Calculated properties

| Crystal | Space group | System | measured | Theory | Remark | Result |
|---|---|---|---|---|---|---|
| Pb1 Se4 Sr3 | P4/mmm, No. 123 | under biaxial strain of -0.5% in the (001) plane | - | r2SCAN+rVV10 | - | strain energy 0.615 meV per atom; ⟨σ_∥⟩ (tension positive) -0.662 GPa |
| Pb1 Sr3 Te4 | Pmmm, No. 47 | - | - | GAM | - | effective mass of electrons 0.18 mₑ |
| Ca1 Ge1 O8 Si1 Sr3 | C2, No. 5 | - | - | HISS | - | Voigt–Reuss–Hill shear modulus 36.41 GPa; polycrystalline Young's modulus (Hill) 96.68 GPa; maximum phonon frequency at Γ (simulation cell) 920.5 1/cm; Sr4SiGeO8–Ca4SiGeO8 mixing energy (F222 endmembers as reference) 9.067 meV per atom; Poisson's ratio from the Hill-averaged bulk and shear moduli 0.328; polycrystalline longitudinal elastic wave velocity v_l 5.794 km/s |
| YN | P63/mmc | +4.5% shear strain between [1-100] and [11-20] | - | DFT-PBEsol | - | strain energy 1.945 meV per atom; τ 0.828 GPa |
| In4NP2Sb | P-4m2 | - | - | SevenNet-l3i5 (machine-learned potential) | - | lowest optical-branch frequency at the BZ center (negative for an imaginary mode) 45.44 1/cm |
| Al1 N4 Sc3 | R-3m, No. 166 | - | - | DFT-PBEsol | without LO-TO splitting | ω_max(Γ) 697 1/cm |
| Cd4 Hg1 S1 Se4 | R3m, No. 160 | under biaxial strain of +1.6% in the (0001) plane | - | Stillinger-Weber (force field) | - | strain energy 4.751 meV per atom; ⟨σ_∥⟩ (tension positive) 1.717 GPa |
| LaIrSb2 | P4/nmm | - | - | PET-MAD-S 1.6 (machine-learned potential) | without LO-TO splitting | ω_max(Γ) 168 1/cm |
| Ag1 Nb3 Ru4 | I4/mmm, No. 139 | - | - | DFT-r2SCAN | - | crystal density 10.50 g/cm^3; mean distance to the closest neighbouring atom 2.663 Å; a-axis lattice constant 4.458 Å; lattice parameter c 12.58 Å; avg. NN distance at the Ag site (14 neighbors) 2.921 Å |
| Hf3 Pd2 Sb6 Ta1 | Fmm2, No. 42 | - | - | DFT-HSE06 | - | theoretical electronic band gap 0.00 eV |
| Cd2HgMgSe4 | Pmm2 | - | - | DFT-HSE06 | - | theoretical electronic band gap 1.38 eV |
| Sr2BiI | R-3m | - | - | WC | - | V/N 39.4 Å³ per atom |
| VPt | P4/mmm | -2% biaxial strain in the (001) plane | - | DFT-HSE06 | - | DOS within ~0.2 eV of E_F 0.403 states/eV per atom; mean Fermi speed 7.345 10⁵ m/s; strain energy 20.56 meV per atom; ⟨σ_∥⟩ (tension positive) -13.19 GPa |
| spinel Hf3N4 | - | - | Hf3N4 (I-43d): band gap 2.05 eV (soft X-ray absorption and emission spectroscopy) | evGW@r2SCAN | - | theoretical direct gap E_g,dir 1.854 eV |
| K1 Na1 Nb2 O6 | Pm, No. 6 | under biaxial strain of -1.5% in the (001) plane | - | SevenNet-0 (machine-learned potential) | - | V/N 13.3 Å³ per atom |
| Li1 Pd5 | Cmmm, No. 65 | - | - | DFT-HSE06 | - | lowest optical-branch frequency at the BZ center (negative for an imaginary mode) 114.7 1/cm |